Computed values

HSE06@PBE predicts that GeSSe (space group Cc) has a calculated largest gap near EF of 2.780 eV and a calculated energy gap between occupied and unoccupied states of 2.780 eV.

As measured, undoped CdCr2Se4 (spinel, Fd-3m) has an optical gap of 1.32 eV (absorption edge). PBE0 predicts that the Ti_Cr defect in cadmium selenochromite (space group I4_1/amd, #141) (substituted fraction x = 1/8) (remark: doubtful) has a calculated largest gap near EF of 1.822 eV.

PBE0 gives the Al_In[0] defect in ScInAl2N4 (space group P2/m, #10) (simulation box of 32 atoms) a calculated largest gap near EF of 3.917 eV and a calculated energy gap between occupied and unoccupied states of 3.917 eV.

HSE06 gives an ultrathin sheet of ZrSn2S6 a calculated largest gap near EF of 1.891 eV and a calculated energy gap between occupied and unoccupied states of 1.891 eV.

HSE06 predicts that the As_Te defect (next to 2 Bi and 1 Sb) in a sheet of BiSbSeTe2 (substituted fraction x = 1/8) (remark: doubtful: the moment doesn't fit the electron count, so bands are partly filled on this k-mesh) has a calculated largest gap near EF of 0.941 eV, a calculated energy gap between occupied and unoccupied states of 0.000 eV, a net magnetic moment of the simulation cell (spin only) of 0.501 μ_B and a maximum local spin moment of 0.098 μ_B.

HSEsol gives zinc blende germanium carbide a calculated largest gap near EF of 2.348 eV and a calculated energy gap between occupied and unoccupied states of 2.348 eV.

PBEsol predicts that the Sr_Sc defect in Y3Sc2InN6 (space group P2/m, #10) (substituted fraction x = 1/4) has a calculated largest gap near EF of 0.672 eV and a calculated energy gap between occupied and unoccupied states of 0.000 eV.

PBE predicts that the Ga_Al[0] defect (site 2 of 2) in InGa2Al5N8 (space group P-42m, #111) (simulation box of 32 atoms) has a calculated largest gap near EF of 2.294 eV and a calculated energy gap between occupied and unoccupied states of 2.294 eV.

HSE06 gives a neutral O vacancy (site 1 of 9) in Ba2SrTi3O9 (space group Pm) (30-atom cell) (remark: doubtful: the moment doesn't fit the electron count, so bands are partly filled on this k-mesh) a calculated largest gap near EF of 2.081 eV, a calculated energy gap between occupied and unoccupied states of 0.000 eV, a net magnetic moment of the simulation cell (spin only) of 1.5 μ_B and a maximum local spin moment of 0.220 μ_B.

As measured, undoped CuGaO2 (delafossite) has an optical gap of 3.6 eV (direct absorption edge). PBEsol predicts that the Vac_Cu[0] defect in 2H delafossite copper(I) gallium oxide (32-atom supercell at -1% (0001) epitaxial strain) has a calculated largest gap near EF of 1.180 eV and a calculated energy gap between occupied and unoccupied states of 0.000 eV.

r²SCAN gives LiMnF3 (space group R-3, #148) a calculated largest gap near EF of 3.804 eV and a calculated energy gap between occupied and unoccupied states of 3.804 eV.

B3LYP predicts that the Ga_In[0] defect in InGaAsSb (space group R3m, #160) (simulation box of 28 atoms) has a calculated largest gap near EF of 0.808 eV and a calculated energy gap between occupied and unoccupied states of 0.808 eV.

Experimentally, undoped SiO2 (quartz, P3121) has a band gap of 9.0 eV (approximate). HSE06@PBE predicts that the Vac_O[0] defect in α-cristobalite silicon dioxide (space group P4_12_12, #92) (simulation box of 24 atoms) has a calculated largest gap near EF of 7.025 eV and a calculated energy gap between occupied and unoccupied states of 7.025 eV.

HSE06 gives the H_i[0] defect in HfZr2TiO8 (space group I-42m, #121) (simulation box of 24 atoms) a calculated largest gap near EF of 3.533 eV, a calculated energy gap between occupied and unoccupied states of 0.977 eV, a net magnetic moment of the simulation cell (spin only) of 0.999 μ_B and a maximum local spin moment of 0.872 μ_B.

rev-vdW-DF2 gives Ge2BiAsTe5 (space group P3m1, #156) a calculated largest gap near EF of 0.313 eV and a calculated energy gap between occupied and unoccupied states of 0.313 eV.

PBE gives the Hg_Zn[0] defect in Hg2ZnTe3 (space group C2, #5) (biaxial ε∥ = -2%, (100) plane in the ordered lattice's basis, cell size 24 atoms) a calculated largest gap near EF of 0.331 eV and a calculated energy gap between occupied and unoccupied states of 0.331 eV.

In the lab, undoped ZnS (4H, P63mc) shows a band gap of 3.85 eV. PBEsol predicts that the Vac_Zn[0] defect (site 1 of 2) in 4H-zinc(II) sulfide (space group P6_3mc, #186) (32-atom supercell at -1.5% (0001) epitaxial strain) has a calculated largest gap near EF of 2.152 eV and a calculated energy gap between occupied and unoccupied states of 0.000 eV.

Experimentally, Al0.25Ga0.75N (alloy, amorphous) has an optical gap of 4.1 eV (film, from transmission cutoff near 300 nm, UV-visible transmission). PBEsol0 gives the Vac_N[0] defect (site 3 of 4) in ordered Al0.25Ga0.75N (space group P3m1, #156) (simulation box of 32 atoms) a calculated largest gap near EF of 2.214 eV and a calculated energy gap between occupied and unoccupied states of 0.000 eV.

PBE predicts that the Vac_Si[0] defect (site 1 of 2) in ordered Ge0.25Si0.75O2 (space group C2, #5) (simulation box of 24 atoms) has a calculated largest gap near EF of 2.744 eV and a calculated energy gap between occupied and unoccupied states of 0.879 eV.

HSEsol predicts that InAlAsSb (space group P3m1, #156) has a calculated largest gap near EF of 0.685 eV and a calculated energy gap between occupied and unoccupied states of 0.685 eV.

When undoped PtS (P42/mmc) is measured, the optical gap is 0.8 eV (300 K, direct). PBEsol predicts that As substituting for S in PtS (space group P42/mmc) (under -0.75% of biaxial strain in the (001) plane, 1 in 16) has a calculated largest gap near EF of 0.516 eV and a calculated energy gap between occupied and unoccupied states of 0.000 eV.

HSE06 predicts that Mg6CdO7 (space group R-3m, #166) has a calculated largest gap near EF of 4.133 eV and a calculated energy gap between occupied and unoccupied states of 4.133 eV.

HSE06 predicts that the Hf_Zr defect (site 2 of 2) in Zr2GeSiO8 (space group I-4, #82) (substituted fraction x = 1/4) has a calculated largest gap near EF of 5.811 eV and a calculated energy gap between occupied and unoccupied states of 5.811 eV.

As measured, HInO2 (Pmn21) has an optical gap of 3.7 eV (at an unstated temperature, by diffuse reflectance, on a powder). HSE06+D3(BJ) predicts that a neutral O vacancy (site 2 of 2) in HInO2 (space group Pmn21) (32-atom cell) has a calculated largest gap near EF of 2.521 eV and a calculated energy gap between occupied and unoccupied states of 2.521 eV.

r2SCANh predicts that Ni3Zn2O8 (space group P6_3mc, #186) has a calculated largest gap near EF of 1.341 eV and a calculated energy gap between occupied and unoccupied states of 1.341 eV.

As measured, undoped BiSeI (SbSI type, Pnma) has a band gap of 1.32 eV. LDA predicts that the Vac_I[0] defect in bismuth selenide iodide (space group Pnma, #62) (simulation box of 24 atoms) has a calculated largest gap near EF of 0.961 eV and a calculated energy gap between occupied and unoccupied states of 0.000 eV.

PBE+D3 predicts that a neutral As vacancy (next to 2 Al and 2 Ga) in InGaAlAs3 (space group Imm2) (30-atom cell) has a calculated largest gap near EF of 0.756 eV and a calculated energy gap between occupied and unoccupied states of 0.000 eV.

PBEsol predicts that MgZn5Te6 (space group P1, #1) has a calculated largest gap near EF of 1.273 eV and a calculated energy gap between occupied and unoccupied states of 1.273 eV.

LDA+U predicts that Mg3Cd2ZnSe6 (space group Cm, #8) has a calculated largest gap near EF of 1.415 eV and a calculated energy gap between occupied and unoccupied states of 1.415 eV.

PBE predicts that ScGaAlN3 (space group P3m1) has a calculated largest gap near EF of 2.537 eV and a calculated energy gap between occupied and unoccupied states of 2.537 eV.

HSE06 predicts that the Te_Se defect (site 4 of 4) in ordered In0.25Ga0.75Se (space group P3m1, #156) (substituted fraction x = 1/16) has a calculated largest gap near EF of 1.485 eV and a calculated energy gap between occupied and unoccupied states of 1.485 eV.

PW91 gives the Vac_Cs[0] defect (site 2 of 3) in ordered CsCl0.6Br0.4 (space group Cmmm, #65) (simulation box of 30 atoms) (remark: doubtful: the moment doesn't fit the electron count, so bands are partly filled on this k-mesh) a calculated largest gap near EF of 5.067 eV and a calculated energy gap between occupied and unoccupied states of 0.000 eV.